Calculated properties

PtNi3SiGe3 (Pm) by PET-OMat-S (machine-learned potential) → cell volume per atom 14.1 Å³/atom
HfSeTe, 2D form by DFT (PBEsol) → D(E) averaged from about 0.2 eV below to about 0.2 eV above E_F 0.277 states/eV per atom
wurtzite GaN (P63mc), +3% biaxial strain in the (11-20) plane by DFT (LDA) → cell volume per atom 11.6 Å³/atom [expt.: unstrained GaN (P63mc): volume = 11.52 Å³/atom (diffraction)]
Y2O3 (P21/m), +0.75% biaxial strain in the (010) plane by DFT (LDA) → m_e* 0.96 m0
LiInPBr (R3m) by PBE+D3(BJ) → E_f -0.74 eV/atom
InAl3N4 (P3m1), -1.2% uniaxial strain along [0001] by PET-OMat-S (machine-learned potential) → cell volume per atom 11.8 Å³/atom
Zn2SSe (P-4m2) by DFT (PBEsol) → modulus of rigidity (Hill average) 31.51 GPa, VRH-averaged elastic modulus E 82.49 GPa, elastic stiffness c11 122.7 GPa, elastic stiffness c12 34.49 GPa, elastic stiffness c13 58.87 GPa
MnP (Pnma) by DFT (PBEsol) (remark: doubtful: the cells may be in different spin or electronic states, so their differences needn't come from the stated change) → cell volume per atom 11.1 Å³/atom [expt.: volume = 12.34 Å³/atom (diffraction)]